DFT results

Task: estimate the WC result for monoclinic Al4CdPt in C2/m.
Answer: theoretical band gap Eg 0.00 eV

Q: What does PBEsol give for the (100) surface of orthorhombic SnMnCu2 in Ama2 (8.5 Å thin film) (remark: not the ground state)?
A: The theoretical band gap Eg is 0.00 eV.

Q: What does revPBE give for the (100) surface of tetragonal ZnAgZrC2 in I-4m2 (6.1 Å thin film)?
A: The theoretical band gap Eg is 0.00 eV.

As measured, bulk Ga2PAs (alloy, F-43m) has a band gap of 2.0 eV (300 K).
Q: What does PBE give for the (11-20) surface of CuPt-ordered Ga2PAs (8.0 Å thin film)?
A: The theoretical band gap Eg is 1.18 eV.

In the lab, HgI2 (P42/nmc) shows a band gap of 2.1 eV (tetragonal (red), single crystal).
Q: What does PBEsol+D3(BJ) give for coccinite (mercury diiodide)?
A: The theoretical band gap Eg is 1.03 eV.

Task: estimate the HSE06+D3(BJ) result for tetragonal bismuth oxyselenide (Bi2O2Se) in I4/mmm.
Answer: theoretical band gap Eg 1.14 eV

In experiments on bulk ZrO2 (tetragonal, P42/nmc), the band gap is 5.8 eV.
Task: estimate the PBE0@PBE result for the (100) surface of ZrO2 in P42/nmc (3.6 Å film).
Answer: theoretical band gap Eg 6.22 eV

As measured, BN (P-6m2) has an optical gap of 5.83 eV (film, 1 layer, UV-vis absorption).
Task: estimate the HSE06@PBE result for a sheet of BN in P-6m2 (3 layers).
Answer: theoretical band gap Eg 5.77 eV

When bulk AuYGe (P63mc) is measured, the band gap is 0 eV (a metal, no gap).
Task: estimate the r2SCAN+rVV10 result for the (11-20) surface of hexagonal AuYGe in P63mc (6.6 Å thin film).
Answer: theoretical band gap Eg 0.00 eV

Task: estimate the PBE+D3(BJ) result for monoclinic AlB3N2P2 in Cm.
Answer: theoretical band gap Eg 1.59 eV

Q: What does HSE06@PBE give for GeSiO4 in Cmmm?
A: The theoretical band gap Eg is 5.06 eV.

When bulk Si3N4 (amorphous) is measured, the band gap is 5.0 eV (298 K).
Q: What does HSE06@PBE give for the (0001) surface of β-Si3N4 in P63/m (7.3 Å film)?
A: The theoretical band gap Eg is 3.27 eV.

Q: What does PBE give for the (100) surface of tetragonal LiCsBr2 in P4/nmm (13.1 Å thin film)?
A: The theoretical band gap Eg is 4.20 eV.

Task: estimate the LDA result for Mo3SeS5 in Cm.
Answer: theoretical band gap Eg 0.65 eV

Q: What does PBE0@PBE give for CsCNS in Pnma?
A: The theoretical band gap Eg is 6.28 eV.

Q: What does PBE give for the (11-20) surface of MgCdZnO3 in P3m1 (10.0 Å film)?
A: The theoretical band gap Eg is 1.17 eV.

Measurements on bulk GeO2 (rutile, P42/mnm) find an optical gap of 5.35 eV (direct-allowed transition).
Q: What does HSE06@PBE give for the (100) surface of rutile germanium(IV) oxide in P42/mnm (9.0 Å thin film)?
A: The theoretical band gap Eg is 3.60 eV.

Task: estimate the PBE+U result for the (100) surface of monoclinic sodium cuprate(III) (NaCuO2) in C2/m (8.6 Å thin film).
Answer: theoretical band gap Eg 0.67 eV

Task: estimate the r2SCAN result for rhombohedral Tl3NS3 in R3m.
Answer: theoretical band gap Eg 0.41 eV

Measurements on GaSb (sphalerite, F-43m) find a band gap of 0.68 eV (298 K).
Task: estimate the PBEsol result for tetragonal gallium(III) antimonide (GaSb) in P4/nmm (remark: doubtful: it relaxed to a cell whose proportions differ from the given one's by over 8%).
Answer: theoretical band gap Eg 0.00 eV

Q: What does HSE06@PBE give for ZnSiN2 in R3m?
A: The theoretical band gap Eg is 2.05 eV.

Q: What does PBE give for monoclinic Cd4Se3S in Cm?
A: The theoretical band gap Eg is 0.61 eV.

In experiments on bulk Cu2O (cuprite, Pn-3m), the band gap is 2.2 eV.
Q: What does HSE06 give for the (111) surface of cubic red copper oxide (Cu2O) in Pn-3m (10.0 Å thin film)?
A: The theoretical band gap Eg is 1.85 eV.

Task: estimate the r2SCAN+D4 result for the (110) surface of tetragonal ZnCu4 in I4/m (8.2 Å thin film).
Answer: theoretical band gap Eg 0.00 eV